First-principles data

cassiterite (stannic oxide) was studied in DFT-PBEsol, where its CBM effective mass equals 0.18 mₑ. In experiments on it, the electron mass is 0.3 m_e (density-of-states).

zinc blende cadmium(II) selenide was studied in DFT (LDA), where its CBM effective mass equals 0.05 mₑ. Experiment gives CdSe (F-43m) an electron mass of 0.119 m_e (film, doped, 10.5 nm, 4.2 K, cyclotron resonance).

Within DFT-PBE, orthorhombic AlGaPSb in Pmm2, #25 is found to have a CBM effective mass of 0.16 mₑ.

Within rSCAN, ZrSiC2 in P3m1 (+1.2% uniaxial strain along [11-20]) (remark: doubtful) is found to have a CBM effective mass of 0.28 mₑ.

Within rSCAN, zinc blende ZnS in F-43m, #216 (at 7.5 GPa) is found to have a CBM effective mass of 0.21 mₑ. In the lab, ZnS (cubic, F-43m) at ambient pressure shows an electron mass of 0.34 m_e.

cubic calcium difluoride (-3% biaxial strain in the (001) plane, other dimensions held) was studied in DFT (LDA), where its CBM effective mass equals 0.55 mₑ.

Within GFN1-xTB (tight binding), tetragonal B3N2P in I-4m2, #119 is found to have a CBM effective mass of 1.35 mₑ.

Within GFN1-xTB (tight binding), wurtzite germanium carbide in P63mc, #186 (at 3 GPa) is found to have a CBM effective mass of 0.36 mₑ.

Within DFT (LDA), CuAu-ordered GaAlN2 in P-4m2 (+2.4% biaxial strain in the (001) plane) is found to have a CBM effective mass of 0.28 mₑ.

wurtzite gallium(III) phosphide in P63mc, #186 was studied in DFT-PBE, where its CBM effective mass equals 0.18 mₑ. In experiments on GaP (F-43m), the electron mass is 0.25 m_e (n-type, cyclotron mass, B along [100], pulsed-field cyclotron resonance).

Within mBJ, trigonal Al3As4Ga in P3m1, #156 is found to have a CBM effective mass of 0.16 mₑ.

Within DFT (LDA), tetragonal AlGa2N3 in I-4m2, #119 (on the lattice of In2AlN3) is found to have a CBM effective mass of 0.12 mₑ.